Computed values

compound & space group & system & functional & result & measured \\
\hline
InBNP & P3m1 & (11-20) facet, 5.1 Å film & r²SCAN & ionization energy 5.10 eV & - \\
HfZrO4 & Pmmn & - & MACE-MPA-0 (machine-learned potential) & volume 11.5 Å³ per atom & - \\
tungsten molybdenum sulfide WMoS4 & Pmmn & - & r2SCAN+D3(BJ) & calculated widest gap near the Fermi level 1.020 eV; calculated gap between filled and empty levels 1.020 eV & WMoS4 (alloy, P63/mmc): band gap 1.4 eV (photoluminescence at ambient conditions) \\
strontium barium hydride SrBaH4 & P4/mmm & neutral vacancy on the H sublattice, 24-atom cell, from the pure elements & MACE-MPA-0 (machine-learned potential) & formation energy 0.65 eV & - \\
Ta2Si (ditantalum silicide) & Fm-3m & Si-site P, 1 in 8 & GGA-PBE & substitution energy -0.58 eV & - \\
zinc cadmium telluride ZnCdTe2 & P4/mmm & - & r²SCAN & calculated band gap 0.00 eV & - \\
sodium chromium selenide NaCrSe2 & R-3m & Cr-site vanadium, 1 in 7 & GGA-PBE & substitution energy -0.08 eV & - \\
W4Ge3Si5 & Amm2 & - & LDA & density of states within about 0.4 eV of the Fermi level 0.185 states/eV per atom & - \\